DFT results

Task: estimate the r2SCAN meta-GGA result for ordered Sn0.125Si0.375Ge0.5 (P3m1) (external pressure of 1 GPa).
Answer: average volume per atom 22.8 Å³ per atom

Task: estimate the HSE06 hybrid DFT result for Cd1 Hg1 Se4 Zn2 (P-42m) (strained +1.5% in shear between [110] and [001]).
Answer: calculated energy band gap 1.28 eV

Q: What does PET-OMAD-S (machine-learned potential) give for O4 P1 W1 (Amm2)?
A: The G_Hill is 45.23 GPa, the VRH-averaged elastic modulus E is 121.9 GPa, the maximum zone-centre vibrational frequency of the computational cell is 1008 cm⁻¹, the Hill-averaged Poisson ratio is 0.347, the longitudinal acoustic velocity (polycrystalline average) is 6.250 km/s and the transverse elastic wave velocity in the polycrystal is 3.024 km/s.

Q: What does revTPSS give for W3Ta (Pm-3n)?
A: The mean density of states in a window of roughly ±0.2 eV centred on EF is 0.719 states/eV per atom.

Task: estimate the DFT (PBEsol) result for Ba2ScO3 (Immm) (-0.75% uniaxial strain along [001]).
Answer: min. optical phonon freq. at Γ (imag. as negative) 85.29 cm⁻¹

Task: estimate the DFT (PBEsol) result for Ru3CoNi2 (Pmmm) (on the lattice of Fe3CoNi2).
Answer: magnetic moment 0.17 μB/atom

Experimentally, CdZn3O4 (alloy, P63mc) has a band gap of 2.46 eV (film, near-band-edge luminescence).
Task: estimate the HLE17 result for CdZn3O4 (P-4m2) (+0.5% uniaxial strain along [001]).
Answer: calculated energy band gap 1.71 eV

Q: What does PET-MAD-S 1.6+D3(BJ) (machine-learned potential) give for Al4 N3 P1 (Cm)?
A: The E_f is -1.20 eV atom⁻¹.

Task: estimate the BEEF-vdW result for Ag1 As1 Sc2 Se2 (I-4m2) (remark: without LO-TO splitting).
Answer: ω_max(Γ) 264 cm⁻¹

Task: estimate the HSE06 hybrid DFT result for ordered Sn0.2Si0.8C (I-4m2).
Answer: calculated minimum direct band gap 2.099 eV

Task: estimate the r2SCAN meta-GGA result for Cd1 Cu2 Ge1 S2 Te2 (C2).
Answer: effective mass of electrons 0.08 m_e

As measured, Al0.5In0.5P (alloy, F-43m) has a smallest direct gap of 2.69 eV (film, 5 K).
Q: What does Hartree-Fock give for CuPt-ordered InAlP2 (R3m) (at 3 GPa)?
A: The calculated minimum direct band gap is 8.593 eV.

Task: estimate the OFR2 result for Mo1 Nb1 P3 V1 (R3).
Answer: average volume per atom 14.5 Å³ per atom

Q: What does r2SCAN meta-GGA give for Ba3 Ca1 O5 Sr1 (Cm)?
A: The orientationally averaged electronic relative permittivity εr,∞ is 3.798 and the long-wavelength refractive index n∞ averaged over polarisation directions is 1.949.

Task: estimate the HSE06 hybrid DFT result for cubic antiperovskite Li3SeF.
Answer: average volume per atom 12.4 Å³ per atom

Q: What does HISS give for B1 Ga1 (R3m)?
A: The average volume per atom is 12.0 Å³ per atom.